With DD-r2SCANH, we obtain for triclinic C₂₄H₁₀F₂₄N₁₀Co₂ (space group P1̄) a calculated minimum direct band gap of 6.431 eV. With PET-MAD-S 1.6+D3(BJ) (machine-learned potential), we obtain for monoclinic C₅H₅BrIN (space group P2₁/m) a cell volume per atom of 14.5 Å^3/atom. With GGA-PBEsol, we obtain for tetragonal Co₂CuIn₂ (space group I4/mmm) (+1.2% uniaxial deformation along [100]) a net magnetic moment μ of 0.60 μB per atom. With DFT-LDA, we obtain for open-framework Si (Si24) (space group Cmcm) an effective mass of electrons of 0.27 m_e. In the lab, Si (phase not stated) shows an electron mass of 0.19 m_e (lowest value of the anisotropic mass). With evGW0@r2SCAN, we obtain for monoclinic Mg₈TiSi₃O₁₆ (space group Pm) a calculated band-gap energy of 8.35 eV. With HSE, we obtain for trigonal PtCo₂Pd (space group P3m1) (at the lattice parameters of FeCo₂Pd) a net magnetic moment μ of 1.15 μB per atom. With rev-vdW-DF2, we obtain for WMoSe3Te (space group P-3m1) a ΔHf of -0.47 eV per atom. With PET-MAD-S 1.6 (machine-learned potential), we obtain for rhombohedral Mo₁₅Sn₂Se₁₉ (space group R3̄c) (under biaxial strain of -1% in the (0001) plane) an elastic strain energy of 0.690 meV atom⁻¹ and a direction-averaged in-plane stress σip (positive for tension) of -0.491 GPa. Calculations on Zr3Ta5N8 (space group Amm2) (on the lattice of Ta5Nb3N8) with MACE-MPA-0 (machine-learned potential) yield a K0 of 363 GPa. Calculations on orthorhombic C₂Cl₄N₃P (space group Cmcm) (under biaxial strain of -1.5% in the (010) plane) with DFT-LDA yield an elastic strain energy of 0.812 meV atom⁻¹ and a direction-averaged in-plane stress σip (positive for tension) of -0.519 GPa. With PBE0, we obtain for monoclinic KNaMnCl₆ (space group C2) (120° spiral spin structure) (remark: doubtful: differences from other cells or methods may come from unequal k-meshes, smearings or other settings) a calculated band-gap energy of 3.32 eV. Calculations on tetragonal TiFe₂In (space group P4/mmm) with r²SCAN (remark: doubtful: it relaxed to a cell whose proportions differ from the given one's by over 8%) yield a DOS near EF (about ±0.2 eV) of 0.807 states/eV per atom, a ⟨vF⟩ of 3.051 10⁵ m/s, a spin polarization near the Fermi level of -26.41 %, a maximum local spin moment of 2.675 μB and a M_orb for the most magnetic atomic species of 0.081 μB. Calculations on tetragonal Mn₂Ir₄GaAl (space group P4/mmm) with MACE-MPA-0 (machine-learned potential) yield a cell volume per atom of 14.0 Å^3/atom. Calculations on triclinic CoTeCl (space group P1̄) (at the lattice parameters of CoSeCl) with rVV10 (remark: doubtful) yield an effective mass of electrons of 0.61 m_e. With MACE-MPA-0 (machine-learned potential), we obtain for Ta3NbSn2S12 (space group P1) a cell volume per atom of 23.9 Å^3/atom. Calculations on rhombohedral Sc₂TiInO₆ (space group R3) with MACE-MPA-0 (machine-learned potential) yield a c44 of 62.18 GPa, a Poisson's ratio (Voigt–Reuss–Hill average) of 0.324, a speed of sound (longitudinal, polycrystalline) of 7.028 km/s, a polycrystalline transverse sound velocity of 3.584 km/s and a Debye temperature from elastic constants of 523.1 K. With rVV10, we obtain for monoclinic HfTaNb₂S₈ (space group C2/m) (remark: without LO-TO splitting) an ω_max(Γ) of 364 cm⁻¹. Calculations on rock-salt InP (space group Fm3̄m) (+0.8% uniaxial deformation along [110]) with r²SCAN yield a theoretical density of 5.815 g/cc, a ⟨dNN⟩ of 2.744 Å, a minimum first-shell coordination distance d_min of In of 2.744 Å, a largest In–ligand distance in the first coordination shell of 2.754 Å and a strain averaged over the two transverse directions of -0.206 %. Experiment gives unstrained InP (F-43m) a density of 4.79 g/cm³ (300 K). With HSE, we obtain for PbMg5Se4Te2 (space group P3m1) a calculated band-gap energy of 2.00 eV. Calculations on TlI-type SnS (under biaxial strain of +2% in the (001) plane) with r²SCAN yield a cell volume per atom of 25.4 Å^3/atom. In the lab, unstrained SnS (Pnma) shows a volume of 24.31 Å³/atom (diffraction). With AM05, we obtain for rhombohedral LaTlSeTe (space group R3m) an effective mass of electrons of 0.91 m_e. Calculations on orthorhombic U₃O₈ (space group Cmmm) (initialized in the C222 phase) with MACE-MPA-0 (machine-learned potential) yield an E − E(Cmmm) of 0.00 meV atom⁻¹. With GGA-PBEsol, we obtain for monoclinic Ca₂Sc₂O₅ (space group C2/m) an effective mass of electrons of 0.85 m_e. Calculations on Sr3Zn2Sn2 (space group Immm) (+1.5% biaxial strain in the (001) plane) with r²SCAN yield a DOS near EF (about ±0.2 eV) of 0.364 states/eV per atom, an elastic strain energy of 3.058 meV atom⁻¹ and a direction-averaged in-plane stress σip (positive for tension) of 1.176 GPa. With r²SCAN, we obtain for HgCu5 (space group P-62m) a K0 of 137 GPa. Calculations on trigonal LiAcFeH₆ (space group P3m1) (-1.5% strain along the [0001] axis, no transverse cell relaxation) with r²SCAN (remark: doubtful) yield an orientationally averaged effective hole mass (harmonic average) of 7.184 m_e. With GGA-PBEsol, we obtain for rhombohedral HfTaV₂O₆ (space group R3) a DOS near EF (about ±0.2 eV) of 0.374 states/eV per atom, a spin polarization near the Fermi level of 75.98 % and a maximum local spin moment of 2.023 μB. Calculations on triclinic C₃S₈ (space group P1̄) with HSE06+D3 yield a calculated minimum direct band gap of 2.772 eV. Calculations on trigonal Hf₂SnS₄Se₂ (space group P3m1) with TASK yield an effective mass of electrons of 0.51 m_e. With GGA-PBEsol, we obtain for tetragonal WFe₄ (space group I4/m) (remark: doubtful) a ΔHf of 0.07 eV per atom. With r²SCAN, we obtain for tetragonal La₂SiO₂ (space group I4/mmm) a cell volume per atom of 22.3 Å^3/atom. Calculations on C15 UOs₂ with PBEsol+SOC (remark: doubtful) yield a calculated band-gap energy of 0.00 eV.